N substituting for O (site 2 of 3) in MnAlO3 (P-1) (1 in 18) was studied in r2SCAN+rVV10 (remark: doubtful: it includes the strain energy of another functional's geometry), where its substitution energy equals 4.02 eV.
A Mn_Ir center in A15 V3Ir (1 out of 8) was studied in r2SCAN, where its N(E) within ~0.4 eV of E_F equals 0.646 states/eV per atom.
A two-dimensional (2D) nanosheet of 1T-HfSe2 (4L) was studied in PBE+D3(BJ), where its cleavage energy E_cl equals 0.45 J/m^2.
In experiments on FeB (Pnma), the volume is 8.23 Å³/atom (300 K, diffraction). Within PBE, FeB (Cmcm) is found to have a cell volume per atom of 8.0 Å³/atom.
Measurements on Co (Fm-3m) find a volume of 11.13 Å³/atom (diffraction). dhcp Co (P63/mmc) was studied in PBEsol, where its cell volume per atom equals 10.3 Å³/atom.
Within PBE, a neutral V_Zr center (site 1 of 2) in tetragonal Zr2GeSiO8 (I-4) (calculated in a cell of 24 atoms) is found to have a computed width of the largest electronic gap close to E_F of 3.357 eV and a computed ε(lowest unoccupied) − ε(highest occupied) of 0.023 eV.
orthorhombic BC2N (P222_1) (ε_biaxial = -0.8%, strain plane (010)) was studied in PBEsol, where its cell length a equals 3.553 Å, its cell length b equals 3.639 Å and its c equals 3.559 Å.
Within PBEsol, monoclinic MgZn3Si4O12 (C2) is found to have a cell volume per atom of 14.0 Å³/atom.
Within PBEsol, an As_S center (next to 1 Hg and 3 Zn) in trigonal CdHgZn2S4 (P3m1) (+2.4% equibiaxial strain parallel to (0001), As doping level 25%) is found to have a computed ε(lowest unoccupied) − ε(highest occupied) of 0.000 eV.
A (11-20)-oriented surface of trigonal TaWMo (P3m1) (6.8 Å thick) was studied in PBEsol, where its vacuum work function equals 4.80 eV.
Within PBEsol, SnGe (F-43m) is found to have a cell volume per atom of 29.2 Å³/atom.
Within PBE, a (010)-oriented surface of orthorhombic NbW (Cmmm) (4.6 Å thick) is found to have a surface energy per unit area of 2.65 J/m^2.
Pt substituting for Cu in AuCuSb2 (P-3m1) (1 in 9) was studied in PBEsol, where its substitution energy equals -0.90 eV.
A neutral V_Mo center (site 1 of 4) in monoclinic Mo4Se3S5 (Cm) (24-site supercell, all Δμ = 0 relative to the elemental phases) was studied in r2SCAN+D3(BJ), where its formation enthalpy equals 5.74 eV.
Within r2SCAN, a neutral V_N center in trigonal Hf3CN2 (P-3m1) (calculated in a cell of 24 atoms) is found to have an average outward displacement of the defect's nearest neighbors of 0.030 Å and a largest displacement magnitude among host-lattice atoms of 0.038 Å.
Within PBE, a neutral Hf vacancy (site 1 of 2) in Hf4Ni4PbSi3 (P-43m) (24-atom cell, from the pure elements) (remark: doubtful: it includes the strain energy of another functional's geometry) is found to have a formation enthalpy of 4.61 eV.